Computed values

At the MACE-MPA-0 (machine-learned potential) level, ZnFe3N (space group Pm-3m, #221) shows a volume per atom of 10.7 Å³/atom.

At the r²SCAN level, Pd2CaP2 (space group I4/mmm, #139) shows a volume per atom of 16.7 Å³/atom.

According to SevenNet-0 (machine-learned potential), WN2 (space group P-6m2, #187) has a volume per atom of 9.7 Å³/atom. Measurements on WN2 (R-3m) find a volume of 13.18 Å³/atom (diffraction).

At the r²SCAN level, WTa3C2 (space group P-3m1, #164) (ordered, space group P-3m1, 25% unlike pairs) shows a volume per atom of 13.5 Å³/atom.

According to PET-OMAD-S+D3(BJ) (machine-learned potential), BiSb5Te6 (space group P3m1, #156) ((0001)-plane biaxial strain: +1.6%) has a volume per atom of 29.9 Å³/atom.

According to GGA-PBE, hexagonal BiNa3 (space group P6_3/mmc, #194) has a volume per atom of 31.8 Å³/atom.

At the GGA-PBE level, hexagonal FeSe (space group P6_3/mmc, #194) shows a volume per atom of 17.0 Å³/atom. In the lab, it shows a volume of 17.02 Å³/atom (diffraction).

According to PET-OMat-S+D3(BJ) (machine-learned potential), In2Ga3P4As (space group Imm2) (+1.6% biaxial strain in the (010) plane) has a volume per atom of 23.3 Å³/atom.

According to SevenNet-0 (machine-learned potential), Ag2KAsO4 (space group I-42m, #121) (+3% strain applied along the [110] axis) has a volume per atom of 16.3 Å³/atom. Experimentally, unstrained Ag2KAsO4 (I-42m) has a volume of 15.42 Å³/atom (293 K, diffraction).

According to BLYP+D3, CuCsCl3 (space group C222_1, #20) ((001)-plane biaxial strain: +1%) has a volume per atom of 29.4 Å³/atom. Measurements on unstrained CuCsCl3 (P6122) find a volume of 26.94 Å³/atom (diffraction).

According to AM05, CrRuCN (space group P6_3mc, #186) (7.5 GPa) has a volume per atom of 8.7 Å³/atom.

At the MS2 level, cubic CoGe shows a volume per atom of 11.9 Å³/atom.